When LaHfBiO6 (P312) is calculated with PBEsol, the elastic tensor component C13 is 89.35 GPa, the elastic tensor component C33 is 131.2 GPa, the elastic tensor component C44 is 54.56 GPa, the polycrystalline Poisson's ratio ν (Hill average) is 0.328, the polycrystalline longitudinal sound velocity is 4.950 km/s and the isotropic aggregate V_S is 2.505 km/s.

When Cd2SiGeP4 (I-4) is calculated with r²SCAN, the mean atomic volume is 21.8 Å3/atom.

We ran PBEsol on Y3NiLi2Al3 (P-62m) (using the Y3NiZn2Al3 cell parameters) and found that its density of electronic states g(E) within roughly 0.2 eV on either side of the Fermi level is 0.965 states/eV per atom.

We ran r²SCAN on CsNaMgO2 (C2/c) and found that its mean atomic volume is 16.7 Å3/atom.

We ran r2SCAN+D3(BJ) on La4SeS3At4 (Cm) and found that its D_calc is 5.855 g cm⁻³, its mean nearest-neighbour (NN) spacing is 3.050 Å, its unit-cell parameter a is 22.74 Å, its b-axis lattice constant is 4.770 Å, its cell length c is 8.274 Å and its β angle of the conventional unit cell is 96.94 deg.

We ran r²SCAN on Zr2CuPdAl2 (C2/m) and found that its degree of spin polarisation around E_F is 8.40 %.

We ran optB86b-vdW on Pb2AlNbO6 (Pmm2) (remark: doubtful: it includes the strain energy of another functional's geometry) and found that its formation energy per atom is -2.38 eV atom⁻¹.

We ran MACE-MPA-0 (machine-learned potential) on NbAuAl2 (P4/mmm) and found that its formation energy per atom is -0.31 eV atom⁻¹.

When Mg5Zn2O7 (I4/mmm) is calculated with r²SCAN, the m_e* is 0.34 m_e.

We ran HSE06 on LaCu2GeSi (I4mm) and found that its minimum optical phonon frequency ω_min at the Γ point (imaginary modes negative) is 83.03 cm⁻¹.

When Ga2Te2S (Cc) is calculated with PBEsol, the formation energy per atom is -0.41 eV atom⁻¹.

We ran rev-vdW-DF2 on YAsTe (P4/nmm) and found that its density of electronic states g(E) within roughly 0.2 eV on either side of the Fermi level is 0.352 states/eV per atom.

When Ag2CdSiSe4 (I-42m) (+0.5% uniaxial strain along [001]) is calculated with SevenNet-l3i5+D3(BJ) (machine-learned potential), the mean atomic volume is 25.4 Å3/atom.

When BiMoN3 (Cmcm) is calculated with r2SCAN+SOC, the formation energy per atom is 0.23 eV atom⁻¹.

We ran PBEsol on Sc3Ir3Co3Al2In (Imm2) and found that its mean atomic volume is 14.4 Å3/atom.

We ran r²SCAN on A15 V3Pt and found that its mean atomic volume is 13.7 Å3/atom. In the lab, V3Pt (Pm-3n) shows a volume of 13.89 Å³/atom (diffraction).